DFT results

[rVV10] tetragonal Ni5GaSe2 (I4/mmm): volume per atom = 15.2 A^3/atom
[DFT (PBEsol)] monoclinic Ta2Nb3Fe (Cm): volume per atom = 16.3 A^3/atom
[hybrid DFT (HSE06)] cubic Mg2RuH6 (Fm-3m): volume per atom = 7.9 A^3/atom
[PET-OMAD-S (machine-learned potential)] InCu5 (Pm): volume per atom = 13.0 A^3/atom
[DFT (r2SCAN)] orthorhombic Mn4GaGe (Cmcm): volume per atom = 15.5 A^3/atom
[DFT (PBEsol)] scheelite-type ErCrO4: volume per atom = 11.5 A^3/atom [experimental value: ErCrO4 (I41/amd): volume = 12.89 Å³/atom (diffraction)]
[DFT (PBEsol)] Mn3FeB4 (Pm): volume per atom = 8.0 A^3/atom
[hybrid DFT (HSE06)] orthorhombic Cu2SiSe3 (Cmc21): volume per atom = 21.0 A^3/atom